Q: What does r2SCAN+rVV10 give for lanthanum sulfide in Cmc2$_{1}$?
A: The calculated E$_{gap}$ is 1.2 eV.
In experiments on La2S3 (phase not stated), the band gap is 2.77 eV.

Q: What does HSEsol give for sulvanite-type copper tantalum telluride?
A: The calculated E$_{gap}$ is 1.8 eV.

Q: What does HSE06 give for AuCdCsS$_{2}$ in Cccm?
A: The calculated E$_{gap}$ is 3.1 eV.
Experimentally, AuCdCsS2 (orthorhombic) has a band gap of 3.06 eV.

Q: What does DD-r2SCANH with spin-orbit coupling give for YHSe in P$\bar{6}$m2?
A: The calculated E$_{gap}$ is 2.7 eV.

Q: What does HSE06+D3 give for AlOF in P21/c (no spin)?
A: The calculated E$_{gap}$ is 7.7 eV.

Task: estimate the r²SCAN result for AlMn$_{3}$H in P4mm.
Answer: calculated E$_{gap}$ 0.0 eV

Q: What does r2SCAN+rVV10 give for lithium superoxide in I4/mmm?
A: The calculated E$_{gap}$ is 0.0 eV.

Task: estimate the rev-vdW-DF2 result for FeOCl-type zirconium nitride chloride.
Answer: calculated E$_{gap}$ 1.8 eV
As measured, ZrNCl (R-3m) has a band gap of 2.5 eV.

Task: estimate the HSE06 result for WZnTeO$_{6}$ in P2$_{1}$2$_{1}$2.
Answer: calculated E$_{gap}$ 4.7 eV

Q: What does HSE06 give for Pa2Mo2O11 in Pmm2?
A: The calculated E$_{gap}$ is 3.1 eV.

Q: What does HSE06 give for sodium orthogermanate in P$\bar{1}$?
A: The calculated E$_{gap}$ is 4.7 eV.

Q: What does HSE06 give for Lu2O2Se in P63/mmc?
A: The calculated E$_{gap}$ is 3.0 eV.